Computed values

- Bi1 Na6 Sb1 (space group P$\bar{6}$m2): GGA-PBE a 5.425 Å, length of lattice vector c 9.649 Å, volumetric mass density 3.164 g/cm³, average nearest-neighbor distance ⟨d$_{NN}$⟩ 3.157 Å, minimum nearest-neighbour distance 3.132 Å
- In2 S3 (space group R$\bar{3}$c), Cd atom occupying an In lattice site (CdIn), on 1 of 12 sublattice sites: LDA a 6.515 Å, length of lattice vector c 17.54 Å, average distance from the dopant site to its 6 nearest neighbors 2.635 Å, lattice volume change on a per-atom basis 0.106 %
- Ru1 Se1 Te1 (space group Pmn2$_1$): GGA-PBE a 3.939 Å, lattice parameter b 5.129 Å, length of lattice vector c 6.249 Å, volumetric mass density 8.093 g/cm³, average nearest-neighbor distance ⟨d$_{NN}$⟩ 2.551 Å, minimum nearest-neighbour distance 2.527 Å
- Zn5S3Se2 (space group Cm), I substituting for S (site 2 of 3), 1 in 9: GGA-PBEsol a 6.793 Å, lattice parameter b 3.922 Å, length of lattice vector c 16.21 Å, average distance from the dopant site to its 4 nearest neighbors 2.782 Å, lattice volume change on a per-atom basis 4.675 %
- Mo3 S7 Se1 W1 (space group P3m1), Cl atom occupying a S lattice site (ClS) (site 2 of 7), on 1 of 28 sublattice sites: PBE+D3(BJ) a 3.163 Å, length of lattice vector c 24.34 Å, average distance from the dopant site to its 3 nearest neighbors 2.509 Å, lattice volume change on a per-atom basis -0.267 %
- ordered Mg$_{0.5}$Zn$_{0.5}$O (space group R$\bar{3}$m): r²SCAN a 2.997 Å, length of lattice vector c 29.33 Å, volumetric mass density 5.313 g/cm³, average nearest-neighbor distance ⟨d$_{NN}$⟩ 2.111 Å, minimum nearest-neighbour distance 2.097 Å
- ordered Mg$_{0.5}$Cd$_{0.5}$Se (space group P3m1), Sb atom occupying a Se lattice site (SbSe) (next to 3 Cd and 1 Mg), on 1 of 18 sublattice sites: r²SCAN a 4.281 Å, length of lattice vector c 7.033 Å, average distance from the dopant site to its 4 nearest neighbors 2.768 Å, lattice volume change on a per-atom basis 1.185 %
- Hf1 N4 Ti1 Zr2 (space group P4/mmm): GGA-PBE a 4.514 Å, length of lattice vector c 4.514 Å, volumetric mass density 8.390 g/cm³, average nearest-neighbor distance ⟨d$_{NN}$⟩ 2.257 Å, average bond length from Hf to its 6 closest atoms 2.257 Å
- Be1 Se1 Te4 Zn4 (space group Cm), Al atom occupying a Zn lattice site (AlZn) (site 4 of 4), on 1 of 12 sublattice sites: GGA-PBEsol a 7.280 Å, lattice parameter b 4.179 Å, length of lattice vector c 17.22 Å, average distance from the dopant site to its 4 nearest neighbors 2.649 Å, lattice volume change on a per-atom basis 1.168 %
- Li1 Zn3 (space group P6$_3$/mmc): GGA-PBE a 5.524 Å, length of lattice vector c 4.382 Å, volumetric mass density 5.825 g/cm³, average nearest-neighbor distance ⟨d$_{NN}$⟩ 2.704 Å, minimum nearest-neighbour distance 2.704 Å
- spinel CoCr$_2$O$_4$ (space group Fd$\bar{3}$m): r²SCAN a 8.324 Å [experimental value: a = 8.328 Å (cubic spinel, ceramic, X-ray diffraction)]
- Si (space group Cmcm): GGA-PBE a 3.859 Å, lattice parameter b 6.673 Å, length of lattice vector c 6.370 Å, volumetric mass density 2.274 g/cm³, average nearest-neighbor distance ⟨d$_{NN}$⟩ 2.366 Å, average bond length from Si to its 4 closest atoms 2.370 Å [experimental value: Si (phase not stated): density 2.33 g/cm³ (p+ diffused layer)]